DFT (PBEsol) run on trigonal MoTi₂TaCN₃ [P3m1, trigonal], on the lattice of TaMoW2CN3 finished: Fermi-level density of states = 0.605 states/eV per atom, spin polarisation near the Fermi level = 5.71 %, highest spin moment of any atom = 0.345 Bohr magnetons
DFT (PBE) run on RuRh [P2/m], +0.75% biaxial strain in the (010) plane finished: Fermi-level density of states = 1.121 states/eV per atom, strain energy per atom = 2.765 meV per atom, average in-plane stress (tensile positive) = 4.183 GPa
DFT (PBEsol) run on monoclinic WTaCN [Cm, monoclinic], +1.5% uniaxial strain along [010] finished: Fermi-level density of states = 0.096 states/eV per atom, strain energy per atom = 4.256 meV per atom, tension-positive uniaxial stress = 8.630 GPa
DFT (PBEsol) run on cubic SiTi [Fm3̄m, cubic], -0.5% biaxial strain in the (001) plane finished: Fermi-level density of states = 0.283 states/eV per atom, mean magnitude of the group velocity on the Fermi surface = 3.187 10⁵ m/s, average in-plane stress (tensile positive) = -1.574 GPa
DFT (PBEsol) run on rhombohedral InBP₂ [R3m, rhombohedral], at 3 GPa finished: Fermi-level density of states = 0.153 states/eV per atom, mean magnitude of the group velocity on the Fermi surface = 4.620 10⁵ m/s
revTPSS run on WVSe4 [Cmmm] finished: Fermi-level density of states = 0.792 states/eV per atom, spin polarisation near the Fermi level = 11.81 %, highest spin moment of any atom = 1.025 Bohr magnetons
DFT (PBE) run on NbW [I41/amd] finished: Fermi-level density of states = 0.667 states/eV per atom
optB88-vdW run on hexagonal ReWS₂Se₂ [P6̄m2, hexagonal], at 6 GPa (remark: doubtful) finished: Fermi-level density of states = 0.399 states/eV per atom
r²SCAN+SOC run on rhombohedral Al₂PBi [R3̄m, rhombohedral], +2.4% biaxial strain in the (0001) plane finished: Fermi-level density of states = 0.386 states/eV per atom, mean magnitude of the group velocity on the Fermi surface = 8.713 10⁵ m/s
DFT (PBEsol) run on RbYMo2O6 [P4/mmm] finished: Fermi-level density of states = 0.372 states/eV per atom
BLYP run on orthorhombic Sn₂NiCu₅ [Pmm2, orthorhombic] finished: Fermi-level density of states = 0.353 states/eV per atom
DFT (LDA) run on beta-MnO₂ [P4₂/mnm, tetragonal] (remark: not the ground state) finished: Fermi-level density of states = 0.694 states/eV per atom, spin polarisation near the Fermi level = 13.67 %, highest spin moment of any atom = 2.400 Bohr magnetons [experiment: ordered moment 2.34 μB (for Mn)]